## Sc2ZrGeN [Cmcm]
r2SCAN results
volume: 16.8 Å³ per atom

## MgInAlS4 [R3m]
r2SCAN results
volume: 22.7 Å³ per atom

## IrAsS3 [Pnma]
HSE06+D3 results
volume: 17.5 Å³ per atom

## Sc4NbV3Ir8Sb8 [P-4]
r2SCAN results
volume: 19.7 Å³ per atom

## Ba2CaAl2O6 [R-3m]
r2SCAN results
volume: 15.7 Å³ per atom

## Ge2SiAs [R-3m]
r²SCAN+rVV10 results
volume: 22.3 Å³ per atom

## ZrSn3O8 [Immm]
r2SCAN results
volume: 12.3 Å³ per atom

## YFe3IrAs12 [R-3]
r2SCAN results
volume: 17.0 Å³ per atom

## ZnPt3O7 [P6_3]
r2SCAN results
volume: 11.9 Å³ per atom

## Gd3AsO3 [C2/m]
r2SCAN results
volume: 18.3 Å³ per atom

## Sr4Al2TaNbO12 [P4/mmm]
HSE06 results
volume: 11.8 Å³ per atom

## Li2CN2 [R-3]
r2SCAN results
volume: 13.8 Å³ per atom
observed: Li2CN2 (I4/mmm): volume 11.78 Å³/atom (diffraction)

## Ca5Sm2Rh [R-3m], no spin
r2SCAN results
volume: 38.7 Å³ per atom

## MgAs2Br2 [R-3m]
HSE06+D3 results
volume: 24.8 Å³ per atom

## TlTaO3F2 [Cc]
HSE06 results
volume: 13.7 Å³ per atom

## DyHg2 [P6/mmm]
r2SCAN results
volume: 23.6 Å³ per atom
observed: volume 23.27 Å³/atom (diffraction)